formula, symmetry, system, lab value, theory, remark, result
Al3BN4, P-43m, -, -, PBE0, -, calculated band gap Eg 5.3 eV
MgZn2O3, P3m1, "(11-20) surface, 4.8 Å film", -, GGA-PBEsol, -, IP 5.7 eV
In2Al5GaN2As6, Cm, -, -, PBEsol0, doubtful: it includes the strain energy of another functional's geometry, excess enthalpy over a mechanical mixture of Pmm2 InGa3NAs3 and Pmm2 InAl3NAs3 9.655 meV atom⁻¹
2H-copper indium oxide (11-20) surface, P63/mmc, 4.9 Å thin film, -, LDA, -, "calculated direct gap Eg,dir 0.364 eV"
B1 caesium chloride (0 0 1) surface, -, 10.3 Å thin film, CsCl (Pm-3m): ionisation energy = 7.71 eV (photoelectric threshold), GGA-PBEsol, -, IP 5.8 eV
AuCuIn, Cmcm, -, -, SevenNet-l3i5 (machine-learned potential), without LO-TO splitting, highest Γ-point phonon frequency 168 cm-1
Li2AgBi, F-43m, -, volume = 19.10 Å³/atom (diffraction), r²SCAN, -, mean atomic volume 20 A^3/atom
TaS2, -, "Sb substituting for Ta in a sheet, 1 in 12", -, r²SCAN, -, work function Φ 5.3 eV
W4Mo3, I4/mmm, -, -, PET-OMAD-S (machine-learned potential), -, lowest optical phonon frequency at Γ (imaginary shown as negative) 77.13 cm-1
Cu3Ga, P63/mmc, "neutral Ga vacancy, 24-atom supercell", -, r²SCAN, doubtful, electronic DOS in a window of about ±0.4 eV centered on the Fermi energy 0.315 states/eV per atom
molybdenum monocarbide, P63/mmc, -, -, GGA-PBE, -, electronic DOS in a window of about ±0.2 eV centered on the Fermi energy 0.387 states/eV per atom
titanium, -, "(0001)-oriented slab, about 12 Å thick, with tantalum in place of the outermost titanium", -, GGA-PBEsol, -, average nearest-neighbour interatomic distance 2.853 angstrom; thickness excluding van der Waals radii 9.285 angstrom; separation between a replacement atom and the closest atom in the rest of the thin film 2.848 angstrom
Mo2WSe3Te3, Cm, -, -, r2SCAN+D3(BJ), -, hole effective mass mh* harmonically averaged over directions 1.219 m_0; excess enthalpy over a mechanical mixture of R3m MoSeTe and R3m WSeTe -2.091 meV atom⁻¹
rock-salt caesium fluoride, Fm-3m, "neutral F vacancy, 32-atom cell, F-rich growth conditions", -, SevenNet-0+D3(BJ) (machine-learned potential), -, E_f 3.8 eV
indium(III) antimonide (1 1 0) surface, -, 9.2 Å thin film, -, LDA, doubtful: it includes the strain energy of another functional's geometry, surface energy 0.5 J m-2
Al5InP2As3Sb, P1, -, -, PET-MAD-S 1.6 (machine-learned potential), -, Voigt–Reuss–Hill shear modulus 36.41 GPa; VRH Young's modulus 92.21 GPa; maximum phonon frequency at Γ (simulation cell) 403.4 cm-1; excess enthalpy over a mechanical mixture of Cm Al6P2As3Sb and Cm In6P2As3Sb -1.810 meV atom⁻¹; Voigt-Reuss-Hill Poisson ratio ν_VRH 0.266; HV (empirical estimate) 5.497 GPa
LiMgCo12P8, P-6m2, -, -, GGA-PBE, -, calculated band gap Eg 0.0 eV
TiW3Te6S2, -, 2D sheet, -, revPBE, -, electronic DOS in a window of about ±0.4 eV centered on the Fermi energy 0.456 states/eV per atom
Zr3Al, Pm-3m, "(111) surface, 7.6 Å film", -, BLYP, -, work function Φ 3.2 eV
B2NP (11-20) surface, R3m, 8.7 Å thin film, -, GGA-PBE, doubtful: it includes the strain energy of another functional's geometry, surface energy 0.4 J m-2
CuCrS2, R3m, "neutral S-on-Cu antisite, 28-atom cell", -, GGA-PBEsol, -, average outward movement of the atoms coordinating the defect site 0.139 angstrom; largest host-atom relaxation distance 0.334 angstrom
Li4SbVO6, C2, "neutral O interstitial, 36-atom cell, from the pure elements", -, GGA-PBE, -, E_f 1.7 eV
V2N3 (10-10) surface, P-3m1, 9.6 Å thin film, -, GGA-PBEsol, -, average nearest-neighbour interatomic distance 1.698 angstrom; slab thickness d between the centres of the outermost atoms 8.306 angstrom; min. internuclear distance 1.286 angstrom
silicon dioxide, Pna21, -, "SiO2 (α-quartz, P3121): formation enthalpy = -217 kcal/mol (298 K)", MACE-MPA-0 (machine-learned potential), -, ΔHf -3.0 eV per atom
copper silver sulfide (0 1 0) surface, Pnma, 4.0 Å thin film, -, r²SCAN, -, IP 5.4 eV
rucklidgeite (PbBi2Te4), R-3m, "neutral Pb antisite on the Te site (3-fold site), relative to the pure elements, supercell of 28 atoms", -, PET-OMAD-S (machine-learned potential), doubtful: it includes the strain energy of another functional's geometry, E_f 1.0 eV
1T-SnSSe, -, "2D sheet, thickness of 3 layers", -, PBE+D3(BJ), doubtful, CBM depth below vacuum 5.7 eV
NbWMo (0 1 0) surface, Fmm2, 4.6 Å thin film, -, GGA-PBE, -, work function Φ 4.5 eV
Sc2AlGaO6, R3, -, -, SevenNet-0 (machine-learned potential), -, Voigt–Reuss–Hill shear modulus 79.75 GPa; VRH Young's modulus 208.1 GPa; C11 321.4 GPa; C12 156.7 GPa; C13 106.7 GPa; C33 246.2 GPa
CoNiCuPd, Pmm2, -, -, r²SCAN, -, mean atomic volume 12 A^3/atom
In4GaAs2Sb3, Cm, "substitutional Sn impurity at the In site (site 3 of 4), site fraction 1/12", -, GGA-PBE, -, a-axis length 7.865 angstrom; b lattice parameter 4.528 angstrom; cell parameter along the c axis 18.62 angstrom; mean dopant–neighbour distance over the 4 closest atoms 2.809 angstrom; per-atom volume change ΔV/V0 0.732 %
In3Ga2P2As3 (11-20) surface, R3m, 8.2 Å thin film, -, HSE, -, IP 5.5 eV